Computed values

## β-Mn$_3$Al$_9$Si, substitutional Mg on the Mn site, 1 out of 6
HSE06 hybrid DFT results
remark: doubtful: the moment doesn't fit the electron count, so bands are partly filled on this k-mesh
calculated gap between filled and empty levels: 0.000 eV
net spin moment of the cell: 9.5 μB
largest spin moment on one atom: 2.900 μB

## Ti$_4$AlN$_3$ (P6$_3$/mmc), substitutional Pb on the Ti site (6-fold site), doped with 12.5% lead
N12 results
calculated gap between filled and empty levels: 0.000 eV

## ordered Cd$_{0.5}$Hg$_{0.5}$Se$_{0.5}$Te$_{0.5}$ (P1)
rev-vdW-DF2 results
calculated gap between filled and empty levels: 0.000 eV

## TiAgF6 (P-1)
PBE0 results
calculated gap between filled and empty levels: 3.329 eV
largest spin moment on one atom: 0.705 μB

## ordered MoS$_{1.75}$Se$_{0.25}$ (P3m1), neutral Mo vacancy (site 4 of 4), 36 atoms per supercell
r2SCAN+D3(BJ) results
remark: doubtful: the moment doesn't fit the electron count, so bands are partly filled on this k-mesh
calculated gap between filled and empty levels: 0.000 eV

## ordered W$_{0.5}$Mo$_{0.5}$SSe (Pmn2$_1$), substitutional Sc on the W site, 1 out of 4
HSE06 hybrid DFT results
remark: doubtful: the moment doesn't fit the electron count, so bands are partly filled on this k-mesh
calculated gap between filled and empty levels: 0.000 eV
net spin moment of the cell: 2 μB
largest spin moment on one atom: 0.463 μB

## ScVCr2O6 (R3), Mg substituting for Cr (site 1 of 2), 1 in 8
HSE06 hybrid DFT results
calculated gap between filled and empty levels: 0.597 eV
net spin moment of the cell: 14 μB
largest spin moment on one atom: 2.591 μB

## HgZn2S2Te (P3m1), Se substituting for S (site 2 of 4), 25% Se
HSE06 hybrid DFT results
remark: doubtful: the k-mesh, or the interpolation on it, may be too coarse
calculated gap between filled and empty levels: 0.159 eV
calculated widest gap near the Fermi level: 0.204 eV

## MnPdO4, Cl substituting for O (next to 2 Mn and 1 Pd) in a sheet, 1 in 24
HSE06 hybrid DFT results
remark: not the ground state
calculated gap between filled and empty levels: 1.551 eV
net spin moment of the cell: 17 μB
largest spin moment on one atom: 2.819 μB

## iron trialuminide (P4$_2$/mnm)
DFT-LDA results
calculated gap between filled and empty levels: 0.101 eV

## MgSiO3 post-perovskite (Cmcm), C substituting for O (site 2 of 2), 1 in 36
HISS results
calculated gap between filled and empty levels: 4.320 eV

## K$_3$NiO$_2$ (P4$_1$2$_1$2), neutral K vacancy (4-fold site), 24 atoms per supercell
HSE06 hybrid DFT results
calculated gap between filled and empty levels: 0.056 eV
net spin moment of the cell: 5 μB
largest spin moment on one atom: 1.335 μB

## Ba5Cr5O14 (P-3m1)
HSE06 hybrid DFT results
remark: not the ground state
calculated gap between filled and empty levels: 1.526 eV
largest spin moment on one atom: 2.778 μB
experiment: ordered moment = 0.9 μB (5-layer polytype, for Cr, 5 K, neutron powder diffraction)

## ilmenite CdSnO3 (R-3), Au substituting for Sn, 1 in 8
HSE06 hybrid DFT results
calculated gap between filled and empty levels: 1.688 eV
net spin moment of the cell: 1 μB
largest spin moment on one atom: 0.366 μB

## Cd3SeTe2 (P63mc), Sb substituting for Te (site 2 of 2), 1 in 12
HSE06 hybrid DFT results
calculated gap between filled and empty levels: 0.000 eV

## wolframite-type magnesium molybdate (P2/c), substitutional P on the Mg site, 1 out of 4
HSE12 results
calculated gap between filled and empty levels: 2.167 eV
net spin moment of the cell: 3 μB
largest spin moment on one atom: 1.176 μB

## ordered In$_{0.75}$Ga$_{0.25}$P$_{0.5}$As$_{0.5}$ (Fmm2), substitutional Sn on the As site, 1 out of 8
vdW-DF-cx results
calculated gap between filled and empty levels: 0.000 eV

## PbSnTe2 (R3m), neutral Sn-on-Pb antisite, 28-atom cell
DFT (PBEsol) results
calculated gap between filled and empty levels: 0.040 eV
calculated widest gap near the Fermi level: 0.459 eV

## Pb4S3Se (Pmmm), neutral Pb interstitial, 32-atom cell
DD-r2SCANH results
remark: doubtful: the k-mesh, or the interpolation on it, may be too coarse
calculated gap between filled and empty levels: 0.119 eV

## TlCuTiTe3 (P-1)
DFT-LDA results
calculated gap between filled and empty levels: 0.000 eV

## ordered Cu$_2$ZnSnSe$_{0.5}$S$_{3.5}$ (Cc), distant dopant pair
r2SCAN meta-GGA results
calculated gap between filled and empty levels: 0.335 eV

## ordered In$_{0.625}$Ga$_{0.375}$As (R3), substitutional Hg on the Ga site, 1 out of 6
vdW-DF2 results
calculated gap between filled and empty levels: 0.000 eV

## GaAl$_5$As$_4$Sb$_2$ (P3m1), neutral Sb-on-As antisite defect (site 3 of 4), 48 atoms per supercell
SCAN+rVV10 results
calculated gap between filled and empty levels: 0.092 eV

## Al$_6$P$_2$As$_3$Sb (Pmm2), neutral Al vacancy (site 6 of 6), 24 atoms per supercell
DD-RSH-CAM results
remark: doubtful: the moment doesn't fit the electron count, so bands are partly filled on this k-mesh
calculated gap between filled and empty levels: 0.000 eV
net spin moment of the cell: 0.750 μB
largest spin moment on one atom: 0.095 μB

## Rb2ZnAsH (P21/m), Ga substituting for Zn, 1 in 6
AM05 results
calculated gap between filled and empty levels: 0.349 eV

## B20 CoSi (P213), Be substituting for Si, 6.25% Be
HSE06 hybrid DFT results
remark: doubtful: the moment doesn't fit the electron count, so bands are partly filled on this k-mesh
calculated gap between filled and empty levels: 0.000 eV
net spin moment of the cell: 2.592 μB
largest spin moment on one atom: 0.903 μB

## RbCl2 (I4/mmm), Se substituting for Cl (6-fold site), 1 in 20
WC results
remark: doubtful: the cell's symmetry or starting geometry may have kept it from a lower structure
calculated gap between filled and empty levels: 0.000 eV

## ordered HgS$_{0.5}$Se$_{0.5}$ (I-42d)
DFT (PBEsol) results
calculated gap between filled and empty levels: 0.000 eV

## Ag$_2$Ga$_2$Se$_3$Po (C2), substitutional As on the Se site (site 1 of 2), 1 out of 12
HSE06 hybrid DFT results
calculated gap between filled and empty levels: 0.000 eV
largest spin moment on one atom: 0.222 μB

## WCl$_2$Br$_2$ (Immm), neutral Br vacancy (site 1 of 2), 30 atoms per supercell
B3LYP results
calculated gap between filled and empty levels: 0.000 eV

## H$_8$CdCuO$_4$Cl$_4$ (P-1), neutral O vacancy (3-fold site), 36 atoms per supercell
HSE06 hybrid DFT results
calculated gap between filled and empty levels: 2.925 eV
net spin moment of the cell: 2 μB
largest spin moment on one atom: 0.736 μB

## Ir$_3$In$_7$ (Im-3m), substitutional Cu on the Ir site, 1 out of 12
HSE06 hybrid DFT results
calculated gap between filled and empty levels: 0.000 eV